DFT results

Q: What does PBEsol give for Mo3P (trimolybdenum phosphide) (space group I-42m)?
A: The PBEsol orientation-averaged coefficient of linear thermal expansion α at room temperature in the full quasiharmonic approximation is 6.5 ppm/K and the fraction of the positive thermal expansion canceled by negative-Grüneisen modes at room temperature (PBEsol) is 0.0 %.

Task: estimate the PBEsol, fully quasi-harmonic result for HfNb4SnC4 (space group R3m).
Answer: PBEsol orientation-averaged coefficient of linear thermal expansion α at room temperature in the full quasiharmonic approximation 6.0 ppm/K

Q: What does PBEsol give for La7Lu (space group Fm-3m)?
A: The PBEsol orientation-averaged coefficient of linear thermal expansion α at room temperature in the full quasiharmonic approximation is 7.7 ppm/K and the fraction of the positive thermal expansion canceled by negative-Grüneisen modes at room temperature (PBEsol) is 13 %.

Q: What does PBEsol give for La2Rh2In (space group P4/mbm)?
A: The PBEsol orientation-averaged coefficient of linear thermal expansion α at room temperature in the full quasiharmonic approximation is 16.7 ppm/K.

Task: estimate the PBEsol result for NiHg3In (space group R-3m).
Answer: PBEsol orientation-averaged coefficient of linear thermal expansion α at room temperature in the full quasiharmonic approximation 17.1 ppm/K and fraction of the positive thermal expansion canceled by negative-Grüneisen modes at room temperature (PBEsol) 8 %

Q: What does PBEsol give for Sr4Bi3 (space group I-43d)?
A: The PBEsol orientation-averaged coefficient of linear thermal expansion α at room temperature in the full quasiharmonic approximation is 21.2 ppm/K and the fraction of the positive thermal expansion canceled by negative-Grüneisen modes at room temperature (PBEsol) is 0.0 %.

Task: estimate the PBEsol, fully quasi-harmonic result for NaTi3N4 (space group C2/m).
Answer: PBEsol orientation-averaged coefficient of linear thermal expansion α at room temperature in the full quasiharmonic approximation 13.4 ppm/K

Task: estimate the PBEsol, fully quasi-harmonic result for HfZr (space group Pnma).
Answer: PBEsol orientation-averaged coefficient of linear thermal expansion α at room temperature in the full quasiharmonic approximation 6.7 ppm/K

Q: What does PBEsol, fully quasi-harmonic give for NbFeSb (niobium iron antimonide) (space group F-43m)?
A: The PBEsol orientation-averaged coefficient of linear thermal expansion α at room temperature in the full quasiharmonic approximation is 6.9 ppm/K.
In the lab, it shows a linear thermal expansion coefficient of 9 10⁻⁶/K (polycrystal, 99% dense, 300 to 1073 K, push-rod dilatometer).

Task: estimate the PBEsol result for BaSeO4 (barium selenate) (space group I41/a).
Answer: PBEsol orientation-averaged coefficient of linear thermal expansion α at room temperature in the full quasiharmonic approximation 14.7 ppm/K and proportion of the positive thermal expansion contribution cancelled by negative-Grüneisen phonons at room temperature in PBEsol 2 %

Q: What does PBEsol, fully quasi-harmonic give for Hf6OsSb2 (space group P-62m)?
A: The PBEsol orientation-averaged coefficient of linear thermal expansion α at room temperature in the full quasiharmonic approximation is 9.4 ppm/K.

Task: estimate the PBEsol, fully quasi-harmonic result for NaBaOs4P4 (space group Cmmm).
Answer: PBEsol orientation-averaged coefficient of linear thermal expansion α at room temperature in the full quasiharmonic approximation 14.8 ppm/K

Task: estimate the PBEsol result for ZrPtSi (space group Pnma).
Answer: PBEsol orientation-averaged coefficient of linear thermal expansion α at room temperature in the full quasiharmonic approximation 8.1 ppm/K, fraction of the positive thermal expansion canceled by negative-Grüneisen modes at room temperature (PBEsol) 0.0 % and mismatch in average coefficient of linear thermal expansion (CLTE) between 300 and 1000 K against a reference of 8 × 10⁻⁶/K (PBEsol) 0.4 ppm/K

Task: estimate the PBEsol result for rock salt lanthanum monoantimonide (space group Fm-3m).
Answer: PBEsol orientation-averaged coefficient of linear thermal expansion α at room temperature in the full quasiharmonic approximation 10.3 ppm/K and fraction of the positive thermal expansion canceled by negative-Grüneisen modes at room temperature (PBEsol) 3 %

Q: What does PBEsol give for Zr5SiSb3 (space group P63/mcm)?
A: The PBEsol orientation-averaged coefficient of linear thermal expansion α at room temperature in the full quasiharmonic approximation is 9.5 ppm/K and the fraction of the positive thermal expansion canceled by negative-Grüneisen modes at room temperature (PBEsol) is 0.0 %.

Q: What does PBEsol, fully quasi-harmonic give for CaPb3Te4 (space group Pm-3m)?
A: The PBEsol orientation-averaged coefficient of linear thermal expansion α at room temperature in the full quasiharmonic approximation is 18.8 ppm/K.

Q: What does PBEsol give for Cr4AlB4 (space group Immm)?
A: The PBEsol orientation-averaged coefficient of linear thermal expansion α at room temperature in the full quasiharmonic approximation is 6.3 ppm/K and the fraction of the positive thermal expansion canceled by negative-Grüneisen modes at room temperature (PBEsol) is 0.0 %.

Q: What does PBEsol, fully quasi-harmonic give for CaTi3N4 (space group R-3m)?
A: The PBEsol orientation-averaged coefficient of linear thermal expansion α at room temperature in the full quasiharmonic approximation is 9.1 ppm/K.

Q: What does PBEsol give for WC-type molybdenum monophosphide?
A: The PBEsol orientation-averaged coefficient of linear thermal expansion α at room temperature in the full quasiharmonic approximation is 5.5 ppm/K and the fraction of the positive thermal expansion canceled by negative-Grüneisen modes at room temperature (PBEsol) is 0.0 %.

Q: What does PBEsol give for SrCaTl14 (space group P-6m2)?
A: The PBEsol orientation-averaged coefficient of linear thermal expansion α at room temperature in the full quasiharmonic approximation is 38.4 ppm/K, the fraction of the positive thermal expansion canceled by negative-Grüneisen modes at room temperature (PBEsol) is 0.0 % and the PBEsol adiabatic pressure derivative of temperature (∂T/∂p)_S at room temperature is 17.9 K/GPa.

Q: What does PBEsol give for HfAl4C4 (space group P-3m1)?
A: The PBEsol orientation-averaged coefficient of linear thermal expansion α at room temperature in the full quasiharmonic approximation is 6.0 ppm/K and the fraction of the positive thermal expansion canceled by negative-Grüneisen modes at room temperature (PBEsol) is 1 %.

Q: What does PBEsol give for ZnNi4O5 (space group I4/m)?
A: The PBEsol orientation-averaged coefficient of linear thermal expansion α at room temperature in the full quasiharmonic approximation is 11.7 ppm/K and the fraction of the positive thermal expansion canceled by negative-Grüneisen modes at room temperature (PBEsol) is 1 %.

Q: What does PBEsol give for NaCl-type erbium monosulfide?
A: The PBEsol orientation-averaged coefficient of linear thermal expansion α at room temperature in the full quasiharmonic approximation is 11.5 ppm/K and the fraction of the positive thermal expansion canceled by negative-Grüneisen modes at room temperature (PBEsol) is 0.0 %.

Q: What does PBEsol give for Heusler LiPd2Ga (space group Fm-3m)?
A: The PBEsol orientation-averaged coefficient of linear thermal expansion α at room temperature in the full quasiharmonic approximation is 16.1 ppm/K and the fraction of the positive thermal expansion canceled by negative-Grüneisen modes at room temperature (PBEsol) is 0.0 %.

Task: estimate the PBEsol, fully quasi-harmonic result for RbCuTe (space group P63/mmc).
Answer: PBEsol orientation-averaged coefficient of linear thermal expansion α at room temperature in the full quasiharmonic approximation 24.3 ppm/K

Q: What does PBEsol, fully quasi-harmonic give for AgZn (space group Pnma)?
A: The PBEsol orientation-averaged coefficient of linear thermal expansion α at room temperature in the full quasiharmonic approximation is 24.4 ppm/K.

Task: estimate the PBEsol result for BaB2C5 (space group C2).
Answer: PBEsol orientation-averaged coefficient of linear thermal expansion α at room temperature in the full quasiharmonic approximation 1.8 ppm/K, fraction of the positive thermal expansion canceled by negative-Grüneisen modes at room temperature (PBEsol) 43 % and PBEsol thermal pressure coefficient between 300 and 1000 K 0.97 MPa/K

Task: estimate the PBEsol result for ThAu2Al2 (space group I4/mmm).
Answer: PBEsol orientation-averaged coefficient of linear thermal expansion α at room temperature in the full quasiharmonic approximation 10.6 ppm/K and proportion of the positive thermal expansion contribution cancelled by negative-Grüneisen phonons at room temperature in PBEsol 0.0 %

Task: estimate the PBEsol result for huebnerite manganese tungsten oxide.
Answer: PBEsol orientation-averaged coefficient of linear thermal expansion α at room temperature in the full quasiharmonic approximation 9.0 ppm/K, fraction of the positive thermal expansion canceled by negative-Grüneisen modes at room temperature (PBEsol) 0.0 % and PBEsol thermal pressure coefficient between 300 and 1000 K 3.72 MPa/K
In the lab, it shows a linear thermal expansion coefficient of 7.7 10⁻⁶/K.

Task: estimate the PBEsol result for BaNb2O6 (barium metaniobate) (space group Pbam).
Answer: PBEsol orientation-averaged coefficient of linear thermal expansion α at room temperature in the full quasiharmonic approximation 8.4 ppm/K, fraction of the positive thermal expansion canceled by negative-Grüneisen modes at room temperature (PBEsol) 8 % and PBEsol thermal pressure coefficient between 300 and 1000 K 3.02 MPa/K

Q: What does PBEsol give for Y4PdGa12 (space group Im-3m)?
A: The PBEsol orientation-averaged coefficient of linear thermal expansion α at room temperature in the full quasiharmonic approximation is 16.4 ppm/K and the fraction of the positive thermal expansion canceled by negative-Grüneisen modes at room temperature (PBEsol) is 0.0 %.

Task: estimate the PBEsol result for La3Y (space group Pm-3m).
Answer: PBEsol orientation-averaged coefficient of linear thermal expansion α at room temperature in the full quasiharmonic approximation 7.3 ppm/K and fraction of the positive thermal expansion canceled by negative-Grüneisen modes at room temperature (PBEsol) 9 %